Computed values

With r2SCAN+D3(BJ), we obtain for CH3SiNO in Pnma (at 2 GPa) a lattice constant a of 7.591 Å, a lattice constant b of 5.889 Å, a lattice constant c of 6.664 Å, a density of 1.630 g/cm³, a mean distance to the nearest neighbour of 1.345 Å and a shortest distance from N to its first shell of neighbours of 1.191 Å. As measured, CH3SiNO (Pnma) has a = 7.96, b = 6.52, c = 7.1 Å (single crystal, 138 K, single-crystal X-ray diffraction, on the paper's own axes).
With r²SCAN, we obtain for GaCoF6 in R-3 (at 7.5 GPa) a lattice constant a of 4.650 Å, a lattice constant c of 13.15 Å, a density of 4.907 g/cm³, a mean distance to the nearest neighbour of 1.882 Å, a shortest distance from Co to its first shell of neighbours of 1.890 Å and a longest distance from Co to its first shell of neighbours of 1.890 Å.